First-principles data

r2SCAN+D3(BJ) run on AsS2 in Pa-3 finished: atomic volume = 18.9 Å^3/atom
MACE-MPA-0+D3(BJ) (machine-learned potential) run on monoclinic YScCu2Te4 in P2/m, No. 10 finished: atomic volume = 25.8 Å^3/atom
SCAN run on monoclinic NiAgCu2 in P2/m, No. 10, (100) biaxial strain, ε = +2% finished: atomic volume = 12.8 Å^3/atom
SCAN+rVV10 run on TaP in I41md finished: atomic volume = 15.5 Å^3/atom
EAM (force field) run on trigonal Ag3CuAl6 in P3m1, No. 156 finished: atomic volume = 18.3 Å^3/atom
r²SCAN run on tetragonal MoZn in I4/mmm, No. 139, (100) biaxial strain, ε = +1% finished: atomic volume = 15.0 Å^3/atom
PBEsol run on orthorhombic Al5As3Se3 in Pmm2, No. 25, external pressure of 1.5 GPa finished: atomic volume = 23.2 Å^3/atom
PBEsol run on scheelite-type CaMoO4 in I41/a, -1% biaxial strain in the (001) plane finished: atomic volume = 12.6 Å^3/atom [expt.: unstrained CaMoO4 (I41/a): volume 12.99 Å³/atom (298 K, diffraction)]
Stillinger-Weber (force field) run on trigonal HgCd2S2Se in P3m1, No. 156 finished: atomic volume = 25.9 Å^3/atom
PBEsol run on Au8In2Bi in P-1, +0.8% biaxial strain in the (100) plane finished: atomic volume = 19.7 Å^3/atom
HSE06 run on Zr2NbMn2 in Immm finished: atomic volume = 17.0 Å^3/atom
r²SCAN run on γ-zirconium monohydride in P42/mmc, No. 131, (001) biaxial strain, ε = -0.8% finished: atomic volume = 13.0 Å^3/atom [expt.: unstrained ZrH (P42/mmc): volume 13.01 Å³/atom (diffraction)]
PBEsol run on orthorhombic Ca2AuC in Cmcm, No. 63 finished: atomic volume = 20.3 Å^3/atom
SevenNet-0 (machine-learned potential) run on trigonal Sr2MgTe3 in P-3m1, No. 164, P-3m1 configuration, 33% heteroatomic pairs finished: atomic volume = 34.0 Å^3/atom
PBEsol run on monoclinic Ca3Cd2Ge4 in C2/m, No. 12 finished: atomic volume = 22.7 Å^3/atom
r²SCAN run on Au2InSn in Cm finished: atomic volume = 23.1 Å^3/atom
HSE06 run on UCo4Sn in F-43m finished: atomic volume = 13.4 Å^3/atom
r2SCAN+rVV10 run on trigonal Sn3Cl2Br4 in P-3m1, No. 164 finished: atomic volume = 32.2 Å^3/atom
PBEsol run on Au12Sn3Sb in Fmm2 finished: atomic volume = 18.5 Å^3/atom
MACE-MPA-0 (machine-learned potential) run on orthorhombic TiPt3 in Pmmn, No. 59 finished: atomic volume = 15.4 Å^3/atom [expt.: TiPt3 (P-3m1): volume 14.61 Å³/atom (diffraction)]
LDA run on rhombohedral silver selenogallate in R-3m, No. 166 finished: atomic volume = 23.0 Å^3/atom [expt.: AgGaSe2 (I-42d): volume 24.26 Å³/atom (diffraction)]
r2SCAN+rVV10 run on Hg3Cd2S5 in R3m finished: atomic volume = 23.8 Å^3/atom
PBEsol run on rhombohedral Ti3MoN4 in R-3m, No. 166, (0001) biaxial strain, ε = +2% finished: atomic volume = 9.6 Å^3/atom
GAM run on orthorhombic MoIrCo5Al in Amm2, No. 38 finished: atomic volume = 11.8 Å^3/atom
r2SCAN+SOC run on C11b molybdenum digermanide finished: atomic volume = 15.0 Å^3/atom [expt.: MoGe2 (Pnma): volume 15.65 Å³/atom (diffraction)]
PBEsol run on RbIBr6 in P-1 finished: atomic volume = 37.2 Å^3/atom
MACE-MPA-0 (machine-learned potential) run on CrB-type YGe finished: atomic volume = 23.0 Å^3/atom
mBEEF run on rhombohedral IrAsF6 in R-3, No. 148 finished: atomic volume = 13.5 Å^3/atom
PBEsol run on scheelite-type zirconium orthogermanate, (001) biaxial strain, ε = -1% finished: atomic volume = 10.3 Å^3/atom [expt.: unstrained ZrGeO4 (I41/a): volume 10.41 Å³/atom (diffraction)]
PBEsol run on tetragonal CaCo2As2 in I4/mmm, No. 139 finished: atomic volume = 15.8 Å^3/atom
r²SCAN run on tetragonal Mg2ScO4 in I4/mmm, No. 139 finished: atomic volume = 12.3 Å^3/atom
PET-OMat-S (machine-learned potential) run on orthorhombic Ni3Au2AgIn2 in Amm2, No. 38 finished: atomic volume = 16.0 Å^3/atom